Calculated properties

Calculations on Cl2 V1 (space group C2/m, monoclinic) (+4.5% [010]/[001] shear strain) with LDA yield a largest local spin magnetic moment μ_spin of 2.326 μB, a ΔE vs. the undeformed cell of 1.473 meV atom⁻¹ and a stress in shear of 0.566 GPa.
Calculations on Cr2 Fe1 O5 (space group Amm2, orthorhombic) with PBE+U yield a largest local spin magnetic moment μ_spin of 4.320 μB.
With RPBE, we obtain for Cr1 P1 S4 (space group C2/m, monoclinic) (ε_biax = -2.25% in the (001) plane) a largest local spin magnetic moment μ_spin of 2.632 μB. Experiment gives unstrained Cr1 P1 S4 (C2/m) an ordered moment of 2.8 μB (for Cr, 3 K, neutron powder diffraction).
With PBE+U, we obtain for Ni1 O1 (space group Fm-3m, cubic) (ε_biax = +2.4% in the (001) plane) (remark: not the ground state; doubtful) a largest local spin magnetic moment μ_spin of 1.809 μB. In experiments on unstrained Ni1 O1 (Fm-3m), the ordered moment is 2 μB (for Ni, bulk).
Calculations on F4 K1 Ni1 Rb1 (space group P4/mmm, tetragonal) with r2SCAN yield a largest local spin magnetic moment μ_spin of 1.740 μB.
Calculations on Fe1 Li1 O4 P1 (space group I-4, tetragonal) with HSE06 yield a largest local spin magnetic moment μ_spin of 3.644 μB. As measured, Fe1 Li1 O4 P1 (olivine, Pnma) has an ordered moment of 3.93 μB (single crystal, for Fe, 10 K, single-crystal neutron diffraction).
With r2SCAN, we obtain for Fe1 O8 Sc1 V3 (space group Cmc2_1, orthorhombic) a largest local spin magnetic moment μ_spin of 3.940 μB.
With PBE, we obtain for Ba2CuS3 (space group P-6) (at 1.5 GPa) a largest local spin magnetic moment μ_spin of 0.323 μB.
Calculations on Mg1 Mn2 Ni2 O8 (space group Cmce, orthorhombic) with r2SCAN yield a largest local spin magnetic moment μ_spin of 1.650 μB.
With PW91, we obtain for a sheet of V2SSe3 (on the lattice of W2SSe3) a largest local spin magnetic moment μ_spin of 0.751 μB.
With r2SCAN, we obtain for a sheet of Br4 Cr4 O1 S3 (biaxial in-plane strain ε = +2%) a largest local spin magnetic moment μ_spin of 3.050 μB.
With PW91, we obtain for Ba2 La1 O6 Ru1 (space group R-3, rhombohedral) (remark: not the ground state) a largest local spin magnetic moment μ_spin of 1.967 μB. In experiments on Ba2 La1 O6 Ru1 (P-1), the ordered moment is 1.96 μB (powder, for Ru, neutron diffraction).
Calculations on Cd1 Mn1 Te2 (space group R3m, rhombohedral) (pressure: 1 GPa) with PBEsol (remark: not the ground state) yield a largest local spin magnetic moment μ_spin of 4.243 μB.
Calculations on Co1 O8 P2 V1 (space group P2_1/m, monoclinic) with r2SCAN yield a largest local spin magnetic moment μ_spin of 2.760 μB.
With PBEsol+D3(BJ), we obtain for Cu1 Ge1 In2 O6 (space group P-6m2, hexagonal) (ε_biax = +1.5% in the (11-20) plane) a largest local spin magnetic moment μ_spin of 0.587 μB.
With PBEsol, we obtain for a sheet of Br2 Fe1 Ga1 O2 a largest local spin magnetic moment μ_spin of 3.654 μB.
Calculations on Fe3 Na3 O8 Ti1 (space group P2/m, monoclinic) with r2SCAN yield a largest local spin magnetic moment μ_spin of 4.110 μB.
With HSE03, we obtain for RuTaO4 (space group Cmmm) a largest local spin magnetic moment μ_spin of 0.638 μB.
With PBEsol, we obtain for Ag2CoAl (space group P3m1) (remark: doubtful) a largest local spin magnetic moment μ_spin of 1.128 μB.
With r2SCAN, we obtain for Ba1 Mn1 O4 Sc1 (space group Pnma, orthorhombic) a largest local spin magnetic moment μ_spin of 3.600 μB.
Calculations on Cr1 In1 Na2 O4 (space group C2/m, monoclinic) with r2SCAN yield a largest local spin magnetic moment μ_spin of 2.917 μB.
With PBE+U, we obtain for Cu2GaVSe4 (space group I-4) a largest local spin magnetic moment μ_spin of 1.931 μB.
Calculations on F6 V1 Zr1 (space group Fm-3m, cubic) with PBE yield a largest local spin magnetic moment μ_spin of 2.158 μB.
With WC, we obtain for cubic LaCrO3 (remark: not the ground state) a largest local spin magnetic moment μ_spin of 2.437 μB. Experiment gives LaCrO3 (Pnma) an ordered moment of 2.45 μB (for Cr, 4.2 K).